First-principles data

At the PBEsol level, ScAgO₂ in #160 shows an atomic volume of 13 Å³/atom.
According to SevenNet-l3i5 (machine-learned potential), Fe2AsBr in P-6m2 has an atomic volume of 17 Å³/atom.
At the PBEsol level, HfZrGe2O8 in I-4 (+1.5% biaxial strain in the (100) plane) shows an atomic volume of 11 Å³/atom.
At the PBE level, α-trisilicon tetranitride ((0001) in-plane biaxial strain of +1.5%) shows an atomic volume of 11 Å³/atom. Experimentally, unstrained Si3N4 (P31c) has a volume of 10.49 Å³/atom (diffraction).